Simulation summary

Task: estimate the HSE06 result for Al2Hg2SeTe3 (C2) (remark: doubtful: it includes the strain energy of another functional's geometry).
Answer: energy of formation -0.30 eV/atom

Task: estimate the SOGGA result for Sr2GeS3 (C2/c) (remark: doubtful: it includes the strain energy of another functional's geometry).
Answer: energy of formation -1.45 eV/atom

Task: estimate the r²SCAN result for PbCu2RhSc4 (R-3m).
Answer: energy of formation -0.52 eV/atom

Task: estimate the r²SCAN result for Ni3Cr (Pmmn) (remark: doubtful: it includes the strain energy of another functional's geometry).
Answer: energy of formation 0.09 eV/atom

Task: estimate the GGA-PBEsol result for Be2Si2BiAs3 (C2).
Answer: energy of formation -0.03 eV/atom

Task: estimate the r²SCAN result for NdScSb (I4/mmm).
Answer: energy of formation -1.08 eV/atom

Task: estimate the GGA-PBEsol result for Sc4AlN5 (R-3m).
Answer: energy of formation -1.91 eV/atom

Task: estimate the GGA-PBEsol result for Al2RhNi (Fm-3m).
Answer: energy of formation -0.82 eV/atom

Task: estimate the HSE06 result for AgIn2Sb (Amm2) (remark: doubtful: it includes the strain energy of another functional's geometry).
Answer: energy of formation 0.05 eV/atom

Q: What does PET-OMat-S (machine-learned potential) give for Ir5Si3 (Cmmm)?
A: The energy of formation is -0.39 eV/atom.

Task: estimate the r²SCAN+D3(BJ) result for Na6H4ClF (C2/m).
Answer: energy of formation -1.03 eV/atom

Task: estimate the r²SCAN+rVV10 result for Al3B3N4Sb2 (P3m1).
Answer: energy of formation -0.35 eV/atom

Q: What does r²SCAN+D3(BJ) give for C6H8N2O4S (P21/m)?
A: The energy of formation is -0.52 eV/atom.

Q: What does LDA give for UNi2In (Fm-3m)?
A: The energy of formation is -0.05 eV/atom.

Q: What does MACE-MPA-0+D3(BJ) (machine-learned potential) give for Sn2BaCs2Te4 (C2/m)?
A: The energy of formation is -0.91 eV/atom.

Q: What does GGA-PBEsol give for AlHf7N2 (Fm-3m)?
A: The energy of formation is -0.83 eV/atom.

Q: What does MACE-MPA-0+D3(BJ) (machine-learned potential) give for Ag2Ba2O2Se (Immm)?
A: The energy of formation is -1.41 eV/atom.

Task: estimate the OFR2 result for Mn4TaSc (P4/mmm) (remark: doubtful).
Answer: energy of formation 0.04 eV/atom

Task: estimate the PET-OMat-S (machine-learned potential) result for Al3In2BN6 (R3).
Answer: energy of formation -0.80 eV/atom

Q: What does rVV10 give for C4F6 (R-3m)?
A: The energy of formation is -1.12 eV/atom.

Q: What does GGA-PBEsol give for Hg4CdSTe4 (Imm2)?
A: The energy of formation is -0.20 eV/atom.

Task: estimate the PET-OMat-S (machine-learned potential) result for Cd2SSe (I41/amd).
Answer: energy of formation -0.49 eV/atom

Q: What does PET-OMat-S (machine-learned potential) give for Hf3CN2 (C2/m) (C2/m order with 50% unlike pairs)?
A: The energy of formation is -1.59 eV/atom.

Task: estimate the HSE06 result for Nb2Ti2C3 (R-3m).
Answer: energy of formation -0.77 eV/atom

Q: What does LDA give for Bi2Tl2Se5 (P-3m1) (remark: doubtful: it includes the strain energy of another functional's geometry)?
A: The energy of formation is -0.29 eV/atom.

Q: What does r²SCAN give for Ni2N (dinickel nitride) (Pbcn)?
A: The energy of formation is 0.19 eV/atom.

Q: What does PBE+U give for RbCoF3 (P-3m1)?
A: The energy of formation is -2.65 eV/atom.

Q: What does GGA-PBEsol give for NiHf3P (Cmcm)?
A: The energy of formation is -0.70 eV/atom.

In experiments on PbV2O6 (Pnma), the formation enthalpy is -1842 kJ/mol (room-temperature solution calorimetry).
Q: What does TM give for PbV2O6 (P-31m)?
A: The energy of formation is -2.11 eV/atom.

Q: What does BEEF-vdW give for LiAu5 (P2/m) (remark: doubtful: it includes the strain energy of another functional's geometry)?
A: The energy of formation is -0.20 eV/atom.

Q: What does AM05 give for LiKCsSb (P21/m)?
A: The energy of formation is -0.54 eV/atom.

Task: estimate the optB86b-vdW result for PtNiRu2Si2 (P4/mmm).
Answer: energy of formation -0.29 eV/atom